DFT-HSE06 gives K2Mn3(HPO3)4 [R-3m] a calculated electronic band gap of 5.8 eV.
DFT-HSE06 gives Am2TiO4 [I4/mmm] a calculated electronic band gap of 0.2 eV.
DFT-HSE06 gives SrMoO4 (strontium molybdate) [Cmcm] a calculated electronic band gap of 5.5 eV.
DFT-HSE06 gives AgHfF5 [Immm] a calculated electronic band gap of 4.8 eV.
r²SCAN+U predicts that LiPbVCl6 [P312] has a calculated electronic band gap of 1.5 eV.
DFT-HSE06 predicts that BaYAgS3 [C2/m] has a calculated electronic band gap of 1.8 eV.
DFT-HSE06 gives ZnPt(CN)6 [Fm-3m] a calculated electronic band gap of 7.1 eV.
DFT-r2SCAN gives Zr2Ni3Ge [P63/mmc] a calculated electronic band gap of 0.0 eV.
DFT-HSE06 predicts that SrMnO3 [C2221] has a calculated electronic band gap of 3.5 eV. Experiment gives SrMnO3 (4H hexagonal perovskite, P63/mmc) a band gap of 2.5 eV (film, UV-Vis transmission).
DFT-HSE06 predicts that InAsSe3 [Cmc21] has a calculated electronic band gap of 1.2 eV.
DFT-r2SCAN gives Ba5Ga6H2 [P-3c1] a calculated electronic band gap of 0.6 eV.
DFT-r2SCAN predicts that MgPtSc2O6 [R-3] has a calculated electronic band gap of 2.6 eV.
DFT-HSE06 gives BaSrHgSn [F-43m] a calculated electronic band gap of 0.4 eV.
r²SCAN+rVV10 gives C21H30CuF6Sb [R3] a calculated electronic band gap of 3.9 eV.
DFT-HSE06 gives Sm2O3 (samarium oxide) [P-3m1] (remark: 4f levels left out) a calculated electronic band gap of 5.4 eV. In experiments on Sm2O3 (cubic, Ia-3), the band gap is 5.0 eV.
DFT-HSE06 gives HgNi2F6 [P-31m] a calculated electronic band gap of 3.7 eV.
DFT-r2SCAN gives Mg2MnGa3 [Cmcm] a calculated electronic band gap of 0.0 eV.
DFT-HSE06 gives LiDyW2O8 [P2/c] (remark: 4f levels left out) a calculated electronic band gap of 5.1 eV.
DFT-HSE06 predicts that CsHgAuS2 [Cmme] has a calculated electronic band gap of 2.5 eV.
DFT-HSE06 gives HfZr2Ni2Rh2As4 [Pm] a calculated electronic band gap of 0.0 eV.
DFT-HSE06 predicts that Ba6As3Se [P21/c] has a calculated electronic band gap of 0.0 eV.
DFT-HSE06 predicts that CsThSe2F [P21/m] has a calculated electronic band gap of 3.4 eV.
DFT-r2SCAN gives Fe2RuZnC [P4/mmm] a calculated electronic band gap of 0.0 eV.
DFT-HSE06 gives PbBiOsO6 [P-31c] a calculated electronic band gap of 0.0 eV.
DFT-HSE06 gives LiBiOS [Pca21] a calculated electronic band gap of 1.4 eV.
r²SCAN+rVV10 gives Ta2NbMoTe8 [Imm2] a calculated electronic band gap of 0.0 eV.
DFT-HSE06 predicts that BaAgSe2 [P4/nmm] has a calculated electronic band gap of 0.0 eV.
DFT-HSE06 predicts that Cr3TeI7 [P3m1] has a calculated electronic band gap of 1.3 eV.
DFT-HSE06 gives SrCoN [Pnma] a calculated electronic band gap of 0.0 eV.
DFT-HSE06 gives BaNp4O12 [C2/m] a calculated electronic band gap of 2.0 eV.
DFT-r2SCAN gives Ca2ScRh4Sb3 [P-4m2] a calculated electronic band gap of 0.0 eV.
DFT-HSE06 gives PbMnF4 [C2/c] a calculated electronic band gap of 4.3 eV.